Calculated properties

Task: estimate the r2SCAN meta-GGA result for α-SrUO4.
Answer: density 7.86 g/cm³ and cohesive energy 6.55 eV/atom

Q: What does r2SCAN meta-GGA give for NaVN2 (P41212, no. 92)?
A: The density is 3.10 g/cm³, the energy above competing phases is -58 meV/atom and the cohesive energy is 4.74 eV/atom.

Task: estimate the r2SCAN meta-GGA result for RbKGeF6 (F-43m, no. 216).
Answer: density 3.54 g/cm³, energy above competing phases 10 meV/atom and cohesive energy 4.19 eV/atom

Q: What does r²SCAN+rVV10 give for CaLaTeI3 (P21/m, no. 11)?
A: The net moment is 0.00 μB/atom.

Q: What does r2SCAN meta-GGA give for ThAu2 (P6/mmm, no. 191)?
A: The energy of formation is -0.78 eV/atom.

Task: estimate the r²SCAN+rVV10 result for α-HfNBr.
Answer: density 7.18 g/cm³, energy above competing phases 22 meV/atom and cohesive energy 6.25 eV/atom

Q: What does a hybrid's calculation of manganese's light (HSE06 ΔSCF on r²SCAN+U's structure, scaled to measurement) give for NaInW2O8 (P2/c, no. 13)?
A: The energy of Mn⁴⁺'s ²E line is 1.82 eV.

Task: estimate the PBE barriers and bonds in kinetic Monte Carlo result for Cu/Cu(100) (T = 270 K, F = 0.001 ML/s).
Answer: log10 of the islands per cm² 12.69 and seed left bare at 1 ML 10.2 %

Task: estimate the vdW-DF-cx result for Ba2IrI2 (P-3m1, no. 164).
Answer: energy of formation -0.65 eV/atom

Q: What does r2SCAN meta-GGA give for LaTcSi (Pnma, no. 62)?
A: The energy of formation is -0.52 eV/atom.

Q: What does VASP (PBEsol, Makov-Payne) give for Nb–VO–La complex (threefold O site) in HfO2 at Δμ(O) = −4 eV?
A: The depth of the first electron is 1.78 eV, the optical depth of the first electron is 2.68 eV and the binding energy is 1.08 eV.

Task: estimate the r2SCAN meta-GGA result for LiRh6As4(20-21) surface (P-6m2, no. 187).
Answer: surface energy 1.31 J/m2

Task: estimate the r2SCAN meta-GGA result for rock-salt CaSe (Fm-3m, no. 225).
Answer: density 3.78 g/cm³, energy above competing phases -388 meV/atom and cohesive energy 4.63 eV/atom
In the lab, CaSe (Fm-3m) shows a density of 3.8 g/cm³ and a cohesive energy of 776 kJ/mol, or 4.02 eV per atom (heats of formation).

Q: What does DFT (PBE) give for Y2Tc(100) surface (I4/mcm, no. 140)?
A: The surface energy is 1.01 J/m2.

Task: estimate the DD-r²SCANH result for Mg2AlO2(BO3) (P2/m).
Answer: calculated band gap 7.08 eV

Q: What does r2SCAN meta-GGA give for Sr3Y2Pd5 (P4/mmm, no. 123) (species: O2)?
A: The energy given off on taking up O2 is 11.68 eV per molecule and the mass that the first step takes up as O2 is 1.2 %.

Q: What does the study of a defect (r²SCAN+rVV10, against HSE06's band edges) give for interstitial H in LiYTe2 (P3m1)?
A: The defect's formation energy in mid-gap, under the growth that favours it is 1.64 eV.

Task: estimate the DFT (PBEsol) result for AlInAs2 on Al3GaAs2Sb2 at +0% strain, anion first.
Answer: size of the barrier's strain 0.474 %

Q: What does VASP (PBEsol with hybrid band edges) give for WSe2, doped with 10^19.4 cm⁻³ Ta, grown at 1000 °C with anion share 0.1 (remark: in holes, at the solubility limit)?
A: The log10 of the doping limit per cm³ is 20.76.

Task: estimate the r2SCAN meta-GGA result for ZrCu2As2 (Cmcm, no. 63).
Answer: density 7.76 g/cm³, energy above competing phases 30 meV/atom, cohesive energy 4.39 eV/atom and states at Fermi level 0.28 per eV per atom

Task: estimate the r²SCAN+rVV10 result for ZrPdAu (P4/mmm, no. 123).
Answer: energy above competing phases 23 meV/atom and states at Fermi level 0.43 per eV per atom

Task: estimate the r2SCAN meta-GGA result for V3AlN (Cmcm, no. 63).
Answer: net moment 0.00 μB/atom

Task: estimate the r²SCAN+rVV10 result for KSnCl3 (Cmc21, no. 36).
Answer: density 3.01 g/cm³, energy above competing phases 24 meV/atom and cohesive energy 3.31 eV/atom

Q: What does our DFT code (r²SCAN) give for niobium-doped WS2 with a dopant concentration of 10^20.6 cm⁻³, annealed at 425 °C after growth at 1100 °C, an anion share of 0.75 and a hydrogen partial pressure of 10^−3.5 bar (remark: hydrogen from H2 or its compound with the anion, whichever gives it the lower chemical potential; in holes, at the solubility limit)?
A: The log10 of the doping limit per cm³ is 20.84.

Task: estimate the r2SCAN meta-GGA result for Ba2ZnCl6 (P21, no. 4).
Answer: energy of formation -2.41 eV/atom

Q: What does r²SCAN+rVV10 give for the (001) surface of LaYTe3 (Fddd)?
A: The surface energy is 0.50 J/m2.

Q: What does DFT (PBE) give for Ba2Pt2Cd(011) surface (Immm, no. 71)?
A: The work function is 2.89 eV.

Q: What does VASP (PBE) give for the 3C-SiC(111) Si face with a mixed CN/Sb (2:1) termination (remark: counted from the hydrogen-terminated face)?
A: The added surface stress is -5.65 N/m.

Task: estimate the r²SCAN+rVV10 result for ThAs2(001) surface (Pnma, no. 62).
Answer: surface energy 1.36 J/m2

Q: What does r2SCAN meta-GGA give for Na6Li14Si5O20 (P1, no. 1)?
A: The energy of formation is -2.45 eV/atom.

Q: What does ΔSCF r²SCAN give for OV⁰ in 3C-SiC at (+0.3, +0.3, −1)% strain?
A: The zero-phonon line is 1.124 eV.

Q: What does BEEF-vdW give for Sc4MgNi2Pd2 (I4/mmm, no. 139)?
A: The volume is 17.8 Å³/atom.